Mn3CoSi (P213): theory against experiment

Lattice constant a
- calculated, GGA-PBEsol: 5.97 Å
- expt.: 6.245 Å (295 K, Guinier X-ray powder diffraction)